Bi₂OS₂ (space group P4/nmm, No. 129), start: r²SCAN by G0W0 from r2SCAN -> minimum direct G0W0 band gap (r2SCAN starting point) 1.36 eV, energy difference between the lowest direct and fundamental quasiparticle gaps (G₀W₀, r²SCAN starting point) 0.00 eV; vs expt.: band gap 0.99 eV (tetragonal layered, CeOBiS2 type, powder, diffuse reflectance)
Pd48SiP15 (space group Cm) by r²SCAN -> volumetric mass density 9.92 g/cm^3, E_hull (compound itself excluded from the hull) -1 meV atom⁻¹, cohesive energy per atom 4.46 eV per atom, N(E_F) 0.32 per eV per atom
(010)-oriented β-lead orthovanadate surface by r²SCAN -> surface energy σ 0.4 J m⁻²
NaBa16Cu31O32 (space group C2/m), (10-1) surface by r²SCAN -> surface energy σ 0.7 J m⁻²
Ga₂CoFe₄ (space group R3̄m, No. 166) by r²SCAN -> bulk modulus B 147 GPa
Ir2Pt (space group P-3m1) by r²SCAN -> charge-current spin polarization P_j (majority spin positive) 0.00 %, minimum plasma frequency over all directions 7.26 eV, ħω_p (largest principal component) 8.65 eV, ρ × λ 4.7 10⁻¹⁶ Ω m², resistivity–mean free path product along the most favorable axis 4.3 10⁻¹⁶ Ω m², worst-axis ρλ product 5.7 10⁻¹⁶ Ω m²
okayamalite (Ca₂SiB₂O₇) by r²SCAN -> bulk modulus B 155 GPa
AsTeSe₄ (space group C2/m, No. 12) by r2SCAN+D4 -> modulus of rigidity (G) 14 GPa, Young's modulus 37 GPa
(0001)-oriented Cu₆Pd₁₂Sb surface (space group R3̄, No. 148) by r²SCAN -> adsorption energy of intact H₂O (r²SCAN) -0.43 eV
Ta₃₂MgCa₇O₈₈ (space group P312, No. 149) by HSE06 -> calculated band gap E_g 5.1 eV
Rh₃La (space group Pm3̄m, No. 221) by r²SCAN -> volumetric mass density 10.70 g/cm^3, E_hull (compound itself excluded from the hull) 198 meV atom⁻¹, cohesive energy per atom 5.42 eV per atom, N(E_F) 0.72 per eV per atom
Pd₂CaSi₂ (space group I4/mmm, No. 139) by r²SCAN -> formation energy per atom -0.8 eV per atom